Computed values

At the r²SCAN level, hexagonal Hf2N2Se (P63/mmc, no. 194) ((0001) in-plane biaxial strain of +1.5%) (remark: without LO-TO splitting) shows a highest-frequency Γ mode without LO–TO splitting of 658 cm-1.
According to PBEsol, monoclinic Cd7Sn3 (C2/m, no. 12) (remark: without LO-TO splitting) has a highest-frequency Γ mode without LO–TO splitting of 117 cm-1.
At the vdW-DF2 level, tetragonal lithium fluoride (I4/mmm, no. 139) (remark: without LO-TO splitting) shows a highest-frequency Γ mode without LO–TO splitting of 462 cm-1. When LiF (Fm-3m) is measured, the highest zone-centre phonon is 305.2 cm⁻¹.
At the HSEsol level, tetragonal MgCdSe2 (P4/mmm, no. 123) (remark: without LO-TO splitting) shows a highest-frequency Γ mode without LO–TO splitting of 183 cm-1.
At the PBEsol level, tetragonal MgLi2SnTe4 (I-4, no. 82) (at 3 GPa) (remark: without LO-TO splitting) shows a highest-frequency Γ mode without LO–TO splitting of 396 cm-1.
At the BEEF-vdW level, trigonal GaInAsSb (P3m1, no. 156) (remark: without LO-TO splitting) shows a highest-frequency Γ mode without LO–TO splitting of 237 cm-1.
At the r²SCAN level, tetragonal RaAuSF (P4/nmm, no. 129) (remark: without LO-TO splitting) shows a highest-frequency Γ mode without LO–TO splitting of 271 cm-1.
At the PET-OMat-S (machine-learned potential) level, trigonal CdHgSeTe (P3m1, no. 156) (remark: without LO-TO splitting) shows a highest-frequency Γ mode without LO–TO splitting of 168 cm-1.
At the rigid-ion Morse (force field) level, monoclinic SrCa3Sn2O8 (Pm, no. 6) (remark: without LO-TO splitting) shows a highest-frequency Γ mode without LO–TO splitting of 714 cm-1.
According to r²SCAN, tetragonal Zn3SnSe4 (I-42m, no. 121) (remark: without LO-TO splitting) has a highest-frequency Γ mode without LO–TO splitting of 212 cm-1.
According to HISS+SOC, monoclinic Be3ZnSeTe3 (Pm, no. 6) ((100) in-plane biaxial strain of +2%) (remark: without LO-TO splitting) has a highest-frequency Γ mode without LO–TO splitting of 522 cm-1.
At the MACE-MPA-0 (machine-learned potential) level, monoclinic LaGa2AlSb4 (C2/m, no. 12) (fixed InGa2AlSb4 cell) (remark: without LO-TO splitting) shows a highest-frequency Γ mode without LO–TO splitting of 230 cm-1.
At the PET-MAD-S 1.6 (machine-learned potential) level, monoclinic RbBr2 (C2/m, no. 12) (remark: without LO-TO splitting) shows a highest-frequency Γ mode without LO–TO splitting of 233 cm-1.
According to MACE-MPA-0 (machine-learned potential), orthorhombic Zr3SiSe (Cmcm, no. 63) (remark: without LO-TO splitting) has a highest-frequency Γ mode without LO–TO splitting of 327 cm-1.
According to HSE06, cubic Sr3InO (Pm-3m, no. 221) (remark: without LO-TO splitting) has a highest-frequency Γ mode without LO–TO splitting of 219 cm-1.
At the r2SCAN+rVV10 level, GaSb3Se3Te3 (Pm) (remark: without LO-TO splitting) shows a highest-frequency Γ mode without LO–TO splitting of 213 cm-1.
At the PBEsol level, hexagonal Ti2Se (P63/mmc, no. 194) ((0001) in-plane biaxial strain of -1.2%) (remark: without LO-TO splitting) shows a highest-frequency Γ mode without LO–TO splitting of 332 cm-1.
According to PET-OMAD-S (machine-learned potential), In5As2Sb3 (R3m) (+0.75% biaxial strain in the (11-20) plane) (remark: without LO-TO splitting) has a highest-frequency Γ mode without LO–TO splitting of 204 cm-1.
According to r²SCAN, zircon-type LuVO4 (I41/amd) (+2% uniaxial strain along [110]) (remark: without LO-TO splitting) has a highest-frequency Γ mode without LO–TO splitting of 919 cm-1. In the lab, unstrained LuVO4 (I41/amd) shows a highest zone-centre phonon of 900 cm⁻¹ (single crystal, polarized micro-Raman spectroscopy).
At the AM05 level, tetragonal Sr2SbBr (P4/mmm, no. 123) (remark: without LO-TO splitting) shows a highest-frequency Γ mode without LO–TO splitting of 146 cm-1.
According to PBEsol, tetragonal YPdZnGe2 (I-4m2, no. 119) (remark: without LO-TO splitting) has a highest-frequency Γ mode without LO–TO splitting of 280 cm-1.
At the SevenNet-0 (machine-learned potential) level, β-Co2As2O7 (C2/m) (remark: without LO-TO splitting) shows a highest-frequency Γ mode without LO–TO splitting of 827 cm-1.
According to HSE06, hexagonal CdTa3B8 (P6/mmm, no. 191) (remark: without LO-TO splitting) has a highest-frequency Γ mode without LO–TO splitting of 851 cm-1.
According to r²SCAN, tetragonal MgHg4STe4 (I-4m2, no. 119) (+1.5% biaxial (001) strain at constant perpendicular cell length) (remark: without LO-TO splitting) has a highest-frequency Γ mode without LO–TO splitting of 257 cm-1.